Simulation summary

rhombohedral InScZnO4 (R3m), (11-20) surface plane, 8.5 Å thick film | DFT-PBEsol | valence band maximum below the vacuum level: 5.39 eV
hexagonal Laves phase HfAl2, (10-10) surface plane, 9.1 Å thick film | DFT-PBE | vacuum work function: 3.88 eV
MnAu4 (I4/m), (110) surface, 4.5 Å film | DFT-PBEsol | surface energy: 1.31 J/m²
monoclinic NbMoSe4 (Cm), ultrathin sheet, 2-layer slab | vdW-DF-cx | electronic density of states near the Fermi level (within about 0.2 eV): 0.649 states/eV per atom
monoclinic HfSnS4 (C2/m) | PBE+D3(BJ) | V/N: 22.3 Å3/atom
AlBN2 (Pmc21), (010) surface, 20.1 Å film | PW91 (remark: doubtful: it includes the strain energy of another functional's geometry) | surface energy: 2.74 J/m²
tetragonal Al3As2Sb (I-4m2) | DFT-PBEsol | V/N: 24.9 Å3/atom
rock-salt TaC | optB88-vdW | V/N: 11.1 Å3/atom; vs experiment: volume 11.04 Å³/atom (diffraction)
alpha-NaS, Cl substituting for S (site 2 of 2), doped with 5.56% chlorine | DFT (r2SCAN) | calculated largest energy gap near the Fermi level: 1.412 eV | calculated gap between the highest occupied and lowest unoccupied levels: 0.000 eV
B3 AlSb | DFT-PBEsol | compression modulus: 54 GPa; vs experiment: bulk modulus 58.2 GPa (zincblende)
MoP (P-6m2), (11-20) surface, 8.0 Å film | DFT-PBEsol | avg. NN distance rNN: 2.401 Å | slab thickness between the outermost nuclei: 6.670 Å | shortest interatomic distance: 2.370 Å
orthorhombic TiIrSi2 (Pmc2_1), (010) surface plane, 9.3 Å thick film | DFT-PBEsol | vacuum work function: 4.81 eV